Within PBE+U, Ti<sub>3</sub>VO<sub>6</sub> (Cmmm) is found to have a net magnetization of 0.00 μB per atom.

FePt<sub>2</sub>Ni (P4/mmm) was studied in r2SCAN, where its net magnetization equals 1.29 μB per atom.

Within PBE, L10 NiFe (P4/mmm) (initially P4/mmm) is found to have a net magnetization of 1.62 μB per atom. In experiments on NiFe (alloy, Fm-3m), the saturation moment per atom is 1.64 μB (magnetic induction).

La2FeAlO6 (P4/mmm) was studied in LAK, where its net magnetization equals 0.47 μB per atom.

CuMnSb (I-4m2) (+2% strain along [001], no Poisson relaxation) was studied in PBE, where its net magnetization equals 0.00 μB per atom.

Mn3Ni3BiP2 (P-6) was studied in LDA, where its net magnetization equals 1.05 μB per atom.

Within r2SCAN, GdBiV2O8 (I-4m2) is found to have a net magnetization of 0.58 μB per atom.

BaV<sub>2</sub>O<sub>6</sub> (C222) was studied in r2SCAN, where its net magnetization equals 0.00 μB per atom.

Within PBEsol, K<sub>2</sub>LiFeH<sub>6</sub> (P4/mmm) is found to have a net magnetization of 0.24 μB per atom.

Fe3PdN (Pm-3m) was studied in r2SCAN, where its net magnetization equals 1.75 μB per atom.

Within PBEsol, CeAgCuGe<sub>2</sub> (I-4m2) ((001) in-plane biaxial strain of +0.5%) is found to have a net magnetization of 0.15 μB per atom.

RbVF<sub>5</sub> (Pmc2<sub>1</sub>) was studied in r2SCAN, where its net magnetization equals 0.00 μB per atom.

Within r2SCAN0, Mn2P2S3Se3 (R3) is found to have a net magnetization of 0.00 μB per atom.

La<sub>2</sub>ScFeO<sub>6</sub> (P4/mmm) was studied in SCAN (remark: doubtful), where its net magnetization equals 0.47 μB per atom.

Within LDA, Pb<sub>2</sub>SbVO<sub>6</sub> (Amm2) (under uniaxial strain of +2% in the [010] direction) is found to have a net magnetization of 0.14 μB per atom.

CoMnO<sub>3</sub> (R-3) (under uniaxial strain of +1.5% in the [0001] direction) was studied in PBEsol, where its net magnetization equals 0.00 μB per atom. When unstrained CoMnO3 (ilmenite, R-3) is measured, the saturation moment per atom is 0.144 μB (extrapolated to 0 K and infinite field).

Within PBEsol, FeCo<sub>2</sub>Cu (P4/mmm) (constrained to the FeCo<sub>2</sub>Pd lattice) is found to have a net magnetization of 1.55 μB per atom.

Within PBEsol, Co<sub>2</sub>Ti<sub>2</sub>SiGe (P-6m2) (constrained to the Co<sub>2</sub>Ni<sub>2</sub>SiGe lattice) is found to have a net magnetization of 0.29 μB per atom.

VFeO3 (R3) (on the lattice of CrFeO3) was studied in PBE, where its net magnetization equals 0.00 μB per atom. When unstrained VFeO3 (phase not stated) is measured, the saturation moment per atom is 0.03 μB (4.2 K, at 11 kG, weak net moment, vibrating coil magnetometer).

YV<sub>2</sub>Fe<sub>5</sub>Co<sub>5</sub> (Imm2) was studied in PBE, where its net magnetization equals 1.03 μB per atom.

Within PBE, LaMnC<sub>2</sub> (P4<sub>1</sub>) is found to have a net magnetization of 0.52 μB per atom.

Within PBE, cubic SrRuO<sub>3</sub> (at 7.5 gigapascals) is found to have a net magnetization of 0.30 μB per atom. In experiments on SrRuO3 (orthorhombic perovskite, Pnma) at ambient pressure, the saturation moment per atom is 0.32 μB (single crystal, magnetization).

NaLiV<sub>4</sub>O<sub>8</sub> (F-43m) was studied in AM05, where its net magnetization equals 0.41 μB per atom.

A two-dimensional crystal of CoCl<sub>2</sub> was studied in PBE, where its net magnetization equals 1.00 μB per atom.

Within PBEsol, Ba2FeNbO6 (P4/mmm) (-0.75% biaxial strain in the (001) plane) is found to have a net magnetization of 0.38 μB per atom.

Ca<sub>2</sub>CrReO<sub>6</sub> (Fm-3m) was studied in PBE+U (remark: doubtful), where its net magnetization equals 0.10 μB per atom.

Fe4CoNi (Amm2) (+2.25% shear strain between [010] and [100]) was studied in PBE, where its net magnetization equals 2.17 μB per atom.

B2 FeAl ((001) in-plane biaxial strain of -1.2%) was studied in LDA, where its net magnetization equals 0.35 μB per atom.

Within PBEsol, MnSnTa<sub>2</sub>O<sub>8</sub> (C2/m) (alternating spin-up and spin-down (110) planes) is found to have a net magnetization of 0.00 μB per atom.

Within PBEsol, CuFeP (P-62m) is found to have a net magnetization of 0.62 μB per atom.

A-site-ordered perovskite BaLaCo2O6 (P4/mmm) was studied in r2SCAN (remark: doubtful), where its net magnetization equals 0.47 μB per atom. Experimentally, BaLaCo2O6 (P4/mmm) has a saturation moment per atom of 0.4 μB (5 K, SQUID magnetometry).

Cu2ZnSnO4 (P-3m1) (-0.8% biaxial strain in the (0001) plane) was studied in PBE (remark: doubtful: the smearing may have much effect on the result), where its net magnetization equals 0.00 μB per atom.